DFT results

compound & symmetry & case & observed & method & remark & result \\
\hline
PtCs2Br3F3 & Fmm2 & - & - & PET-MAD-S 1.6 (machine-learned potential) & - & volume 28.8 Å³/atom \\
Au3In3N2Bi2 & P4mm & - & - & PBE+D3(BJ) & - & density of states within about 0.2 eV of the Fermi level 0.434 states/eV per atom \\
SrSi2-type barium disilicide & - & - & BaSi2 (Pnma): band gap 1.24 eV (diffuse reflectance) & DFT-r2SCAN & - & theoretical band gap 0.18 eV \\
tetragonal CsO2 & I4/mmm & -3.6% biaxial strain in the (001) plane & unstrained CsO2 (tetragonal, I4/mmm): a = 6.293 Å, density 3.8 g/cm³ (X-ray density, powder X-ray diffraction) & DFT-PBEsol & - & lattice constant a 4.168 Å; lattice constant c 7.192 Å; density 4.384 g/cm³; mean distance to the nearest neighbour 1.868 Å; shortest distance from Cs to its first shell of neighbours 2.926 Å; longest distance from Cs to its first shell of neighbours 3.022 Å \\
Ni4Ge3Si3 & P-6m2 & - & - & SevenNet-l3i5 (machine-learned potential) & - & volume 13.9 Å³/atom \\
hafnium zirconium selenide HfZr2Se6 & C2/m & [100] axis strained uniaxially by +0.8% & - & rev-vdW-DF2 & doubtful: the gap is so narrow that the bands may be crossed or inverted & theoretical band gap 0.09 eV \\
titanium tribromide & - & freestanding sheet, +0.75% in-plane biaxial strain & - & DFT (LDA) & - & magnetic moment 0.25 μB/atom \\
mu-Fe6Nb7 & - & - & - & DFT-PBEsol & - & volume 14.1 Å³/atom \\